Computed values

formula  space group  method  result  measured
Mg2CdZn3Te6  P3m1  PET-MAD-S 1.6 (machine-learned potential)  G$_{VRH}$ 17.26 GPa; modulus of elasticity (Hill average) 45.30 GPa; C11 67.54 GPa; C12 27.33 GPa; C13 24.43 GPa; C33 75.37 GPa  -
TaNb4P5  C2/m  MACE-MPA-0 (machine-learned potential)  G$_{VRH}$ 64.90 GPa; modulus of elasticity (Hill average) 169.7 GPa; Voigt-Reuss-Hill Poisson ratio ν$_{VRH}$ 0.307; longitudinal wave velocity of the polycrystalline aggregate 5.661 km/s; shear sound speed (polycrystalline) 2.986 km/s; elastic-constant Debye temperature T$_D$ 393.3 K  -
rutile GeO$_2$  -  r2SCAN  G$_{VRH}$ 148.6 GPa; modulus of elasticity (Hill average) 372.4 GPa; C11 327.9 GPa; C12 185.5 GPa; C13 179.2 GPa  shear modulus 150.8 GPa (rutile structure, 298 K, isotropic average), Young's modulus 378 GPa (tetragonal), C11 337.2 GPa (rutile structure, 298 K), C12 188.2 GPa (single crystal, ultrasonics), C13 187.4 GPa (rutile structure, 298 K)
LaBiAl2O6  P-3m1  MACE-MPA-0+D3(BJ) (machine-learned potential)  G$_{VRH}$ 28.43 GPa; modulus of elasticity (Hill average) 80.42 GPa; C11 151.8 GPa; C12 149.5 GPa; C13 144.4 GPa; C33 289.6 GPa  -
CuAu-I AlAs$_2$Ga  -  PBE  G$_{VRH}$ 40.28 GPa; modulus of elasticity (Hill average) 99.96 GPa; Voigt-Reuss-Hill Poisson ratio ν$_{VRH}$ 0.241; hardness (Vickers, empirical estimate) 6.083 GPa; longitudinal wave velocity of the polycrystalline aggregate 5.222 km/s  -
CoNiSn$_4$  R$\bar{3}$m, no. 166  PET-OMat-S (machine-learned potential)  G$_{VRH}$ 31.93 GPa; modulus of elasticity (Hill average) 85.01 GPa; C11 122.8 GPa; C12 60.17 GPa; C13 67.49 GPa; C33 119.3 GPa  -
InN$_2$Sc  P4/mmm, no. 123  SevenNet-l3i5 (machine-learned potential)  G$_{VRH}$ 96.71 GPa; modulus of elasticity (Hill average) 245.4 GPa; C11 323.6 GPa; C12 106.8 GPa; C13 114.2 GPa; C33 275.7 GPa  -
TiO2  Fd-3m  PBEsol  G$_{VRH}$ 17.44 GPa; modulus of elasticity (Hill average) 49.34 GPa  TiO2 (rutile, P42/mnm): shear modulus 113.6 GPa (298 K); TiO2 (tetragonal): Young's modulus 287 GPa (polycrystal, 293 K)
GaO$_4$P  I$\bar{4}$, no. 82  PBEsol  G$_{VRH}$ 18.49 GPa; modulus of elasticity (Hill average) 44.00 GPa; C11 55.70 GPa; C12 -10.81 GPa; C13 20.21 GPa  -
wurtzite AsIn  -  GFN1-xTB (tight binding)  G$_{VRH}$ 14.37 GPa; modulus of elasticity (Hill average) 39.54 GPa; C11 72.43 GPa; C12 45.34 GPa; C13 37.73 GPa; C33 91.20 GPa  AsIn (F-43m): shear modulus 29.5 GPa (isotropic average of measured elastic constants), Young's modulus 74 GPa
Al$_2$Ni$_3$Ti$_3$  Pm, no. 6  MEAM (force field)  G$_{VRH}$ 62.42 GPa; modulus of elasticity (Hill average) 163.5 GPa  -
CaMg$_2$Sb$_2$  P$\bar{3}$m1, no. 164  MACE-MPA-0+D3(BJ) (machine-learned potential)  G$_{VRH}$ 27.08 GPa; modulus of elasticity (Hill average) 67.33 GPa; C11 81.81 GPa; C12 32.13 GPa; C13 23.31 GPa; C33 73.60 GPa  -